Simulation summary

Task: estimate the r2SCAN result for KIOF4 in Cm.
Answer: volume 17.4 Å³ per atom

Task: estimate the PBE result for Ag2O in I41/amd.
Answer: volume 15.7 Å³ per atom
As measured, Ag2O (Pn-3m) has a volume of 17.50 Å³/atom (diffraction).

Q: What does r2SCAN give for AgCN in R3m?
A: The electronic permittivity is 3.35, the lowest optical vibration at Γ is 132 cm⁻¹ and the highest vibration at Γ, with the longitudinal shift is 2228 cm⁻¹.

Q: What does r2SCAN give for K2AlH5 in P4/mmm?
A: The energy of formation is -0.32 eV per atom.

Q: What does r2SCANh give for NaLa3SnS7 in P63?
A: The calculated least direct gap is 3.34 eV, the calculated band gap with spin-orbit coupling is 3.12 eV, the density is 4.54 g/cm³ and the energy above competing phases is 6 meV/atom.

Task: estimate the r2SCAN result for LaRhH6 in F-43m.
Answer: net moment 0.00 μB per atom

Task: estimate the r2SCAN result for EuHfS3 in Pnma.
Answer: volume 22.6 Å³ per atom

Q: What does r2SCAN+rVV10 give for CsCuZrTe3 in P21/m?
A: The calculated band gap is 0.16 eV.